First-principles data

[SevenNet-0 (machine-learned potential)] B6P3AsSb2 (Pm, monoclinic): shear modulus (Hill average) = 49.11 GPa, Young's modulus (Hill average) = 130.5 GPa, Poisson's ratio (Hill average) = 0.328, Vickers hardness (empirical estimate) = 7.415 GPa, longitudinal speed of sound in a polycrystal = 6.452 km/s, transverse speed of sound in a polycrystal = 3.261 km/s
[PET-OMAD-S (machine-learned potential)] Ti4GaAl3 (Cmmm): shear modulus (Hill average) = 62.64 GPa, Young's modulus (Hill average) = 158.1 GPa, Poisson's ratio (Hill average) = 0.262, longitudinal speed of sound in a polycrystal = 6.526 km/s, transverse speed of sound in a polycrystal = 3.707 km/s, elastic Debye temperature = 491.3 K
[DFT-PBEsol] Cs2AuPBr6 (P4/mmm): shear modulus (Hill average) = 13.75 GPa, Young's modulus (Hill average) = 35.69 GPa, elastic constant C11 = 73.68 GPa, elastic constant C12 = 24.61 GPa, elastic constant C13 = 15.01 GPa, elastic constant C33 = 32.89 GPa
[DFT-PBEsol] zinc-blende HgSe (F-43m): shear modulus (Hill average) = 14.45 GPa, Young's modulus (Hill average) = 39.64 GPa, elastic constant C11 = 61.46 GPa, elastic constant C12 = 46.43 GPa, elastic constant C44 = 22.35 GPa, Poisson's ratio (Hill average) = 0.372; vs observed: shear modulus = 14.8 GPa (isotropic average of measured elastic constants), C11 = 62.2 GPa (ultrasonic wave velocities), C12 = 43.07 GPa (300 K, 10 MHz ultrasonic pulse-echo), C44 = 22.7 GPa (zinc blende, 292 K, ultrasound), Poisson's ratio = 0.361 (isotropic average of measured elastic constants)
[PET-OMAD-S (machine-learned potential)] VTi3Si4 (Pmmm): shear modulus (Hill average) = 53.10 GPa, Young's modulus (Hill average) = 141.8 GPa
[DFT-PBEsol] cubic GeS (Fm-3m, cubic): shear modulus (Hill average) = 53.68 GPa, Young's modulus (Hill average) = 129.2 GPa, elastic constant C11 = 199.4 GPa, elastic constant C12 = 8.94 GPa, elastic constant C44 = 35.84 GPa
[DFT-r2SCAN] rock-salt CdS: shear modulus (Hill average) = 38.43 GPa, Young's modulus (Hill average) = 99.70 GPa, Poisson's ratio (Hill average) = 0.297, longitudinal speed of sound in a polycrystal = 4.756 km/s, transverse speed of sound in a polycrystal = 2.556 km/s, elastic Debye temperature = 311.0 K; vs observed: CdS (P63mc): Young's modulus = 45 GPa, Poisson's ratio = 0.38, longitudinal speed of sound = 4.25 km/s (single crystal, low temperature, resonant Brillouin scattering), Debye temperature = 219 K; CdS (hexagonal, P63mc): shear modulus = 15 GPa (polycrystal, 293 K); CdS (hexagonal, class 6mm, P63mc): transverse speed of sound = 1800 m/s (piezoelectrically stiffened shear mode v4D)
[MACE-MPA-0 (machine-learned potential)] Zr8Al2C3N3 (P-3m1, trigonal): shear modulus (Hill average) = 108.7 GPa, Young's modulus (Hill average) = 268.7 GPa, elastic constant C11 = 325.3 GPa, elastic constant C12 = 99.77 GPa, elastic constant C13 = 99.33 GPa, elastic constant C33 = 282.9 GPa